Calculated properties

At the HSE06+D3 level, GdIn3 (space group Pm-3m) (remark: in its own antiferromagnetic order) shows a magnetic moment of 0.0 μB/atom. In experiments on Nb3Sn (Pm-3n), the bulk modulus is 154 GPa (300 K). At the PBE+D3 level, A15 Nb3Sn (space group Pm-3n) shows a bulk modulus K of 177 GPa. According to HSE06 hybrid DFT, Na2CdGe2Se6 (space group Cc) has a heat of formation of -0.7 eV atom⁻¹. According to r2SCAN+D4, rubidium titanyl phosphate (RbTiO(PO4)) (space group Pna21) has an isotropic shear modulus of 56.3 GPa, an E_iso of 140 GPa, an effective isotropic Poisson ratio of 0.245, an elastic tensor component C11 of 170 GPa, an elastic tensor component C12 of 45.2 GPa and an elastic tensor component C13 of 50.7 GPa. According to DFT (PBEsol), BaNd2Ti3O10 (space group P21/m) (remark: it relaxed far from the starting structure) has a heat of formation of -3.3 eV atom⁻¹. Experimentally, BiB3O6 (C2) has a band gap of 4.55 eV (single crystal). According to AM05, BIBO (bismuth triborate) (remark: it relaxed far from the starting structure) has a calculated band-gap energy of 4.1 eV. In the lab, Pt2Al3 (P-3m1) shows a formation enthalpy of -475 kJ/mol (quoted from the de Boer and Pretorius compilations). At the MS2 level, Pt2Al3 (space group P-3m1) shows a heat of formation of -1.0 eV atom⁻¹. Experimentally, PbTiO3 (P4mm) has a formation enthalpy of -286.5 kcal/mol (distorted CaTiO3 type, 298 K). According to r2SCAN+rVV10, tetragonal lead titanate has a heat of formation of -2.6 eV atom⁻¹. As measured, SrTa2O6 (Pnma) has a band gap of 4.4 eV (orthorhombic). At the LAK level, strontium metatantalate (SrTa2O6) (space group Pnma) (r2SCAN-optimized structure) shows a calculated band-gap energy of 4.0 eV. At the vdW-DF2 level, perovskite YTiO3 shows a heat of formation of -3.6 eV atom⁻¹. In experiments on CsErZnSe3 (Cmcm), a = 4.117, b = 15.816, c = 10.857 Å (153 K, diffraction, on the paper's own axes). At the r2SCAN+D3 level, CsErZnSe3 (space group Cmcm) shows a unit-cell parameter a of 4.094 angstrom, a lattice parameter b of 15.843 angstrom and a cell length c of 10.805 angstrom. According to MS2, Cs2KMnF6 (space group Fm-3m) has a heat of formation of -2.8 eV atom⁻¹. At the HSE06 with spin-orbit coupling level, marcasite-type ruthenium diarsenide (space group Pnnm) (r2SCAN-optimized structure) shows a calculated minimum direct band gap of 1.55 eV. When AgAuTe4 (P2/c) is measured, the highest zone-centre phonon is 158 cm⁻¹ (300 K, polarized Raman). According to PBEsol, harmonic, on the crystal relaxed again in that, sylvanite AgAuTe4 (remark: without LO-TO splitting) has an ω_max(Γ) of 168 1/cm. At the r2SCAN0 level, 1T-zirconium disulfide shows a highest zone-center phonon frequency with LO-TO splitting of 366 1/cm. According to r2SCAN0, Nb5Ge3 (space group I4/mcm) has a heat of formation of -0.7 eV atom⁻¹. According to B3LYP, Cd12Ge17B8O58 (space group P-4) has a heat of formation of -1.8 eV atom⁻¹. In the lab, PbS (Fm-3m) shows a longitudinal speed of sound of 3.77 km/s (galena, mean value for mineral), a transverse speed of sound of 1910 m/s (NaCl type) and a Debye temperature of 227 K (cubic, single crystal). At the BEEF-vdW level, rocksalt lead sulfide shows a P-wave velocity of 3.53 km/s, a transverse speed of sound of 2.02 km/s and a characteristic Debye temperature Θ of 216 K. Measurements on K2SiO3 (phase not stated) find a formation enthalpy of -1545.1 kJ/mol, or -2.6689 eV/atom (298 K). According to BLYP, K2SiO3 (space group P21/c) (remark: it relaxed far from the starting structure) has a heat of formation of -2.4 eV atom⁻¹. According to DFT (PBE), awaruite (FeNi3) has a bulk modulus K of 196 GPa. At the r2SCAN meta-GGA level, rhenium tetraboride (ReB4) (space group P63/mmc) shows a cohesion energy of 6.61 eV atom⁻¹. According to revPBE, corundum-type chromia (remark: the highest of several in any direction) has a zone-center LO phonon frequency of 629 1/cm. Measurements on W10O29 (P2/m) find a volume of 13.67 Å³/atom (diffraction). According to PBE+D3, β-tungsten oxide (W10O29) (remark: D3 may have made this false) has a cell volume per atom of 14 A^3/atom. Measurements on CuTe (Pmmn) find a = 3.155, b = 4.092, c = 6.956 Å (diffraction, on the paper's own axes). According to DFT (PBEsol), vulcanite copper monotelluride has a unit-cell parameter a of 3.183 angstrom, a lattice parameter b of 3.949 angstrom and a cell length c of 7.005 angstrom. When URu2Si2 (I4/mmm) is measured, the ordered moment is 0.03 μB (for U, low temperature ordered moment). According to B3LYP, URu2Si2 (space group I4/mmm) has a U spin moment of 2.44 Bohr magnetons. Experiment gives TlCl (Pm-3m) a = 3.834 Å (CsCl type, 298 K). According to DFT (PBE), TlCl (space group Pm-3m) has a unit-cell parameter a of 3.900 angstrom. In experiments on Cu3Au (Pm-3m), the formation enthalpy is -29 kJ/mol (320 K). At the OFR2 level, auricupride (Cu3Au) shows a heat of formation of 0.0 eV atom⁻¹. In experiments on RbF (Fm-3m), the highest zone-centre phonon is 156 cm⁻¹ (far-infrared reflection). At the optB88-vdW level, rock-salt RbF (space group Fm-3m) (remark: without LO-TO splitting) shows an ω_max(Γ) of 162 1/cm. According to vdW-DF2, skutterudite PrRu4P12 has an isotropic shear modulus of 86.6 GPa, an E_iso of 210 GPa, an effective isotropic Poisson ratio of 0.213, an elastic tensor component C11 of 234 GPa, an elastic tensor component C12 of 66.4 GPa and an elastic tensor component C13 of 66.4 GPa. According to r2SCAN0, CsLu7S11 (space group Cmce) (on the r2SCAN+rVV10 structure) has a calculated minimum direct band gap of 3.81 eV. According to G0W0 from HSE06 with spin-orbit coupling, ilmenite-type nickel titanate (after r2SCAN+U structural relaxation) has a calculated band-gap energy of 4.9 eV. Experiment gives Cs2HgCl4 (Pnma) a = 9.82, b = 7.607, c = 13.422 Å (orthorhombic, 300 K, powder XRD, on the paper's own axes). According to r2SCAN0, Cs2HgCl4 (space group Pnma) has a unit-cell parameter a of 9.900 angstrom, a lattice parameter b of 7.540 angstrom and a cell length c of 13.727 angstrom.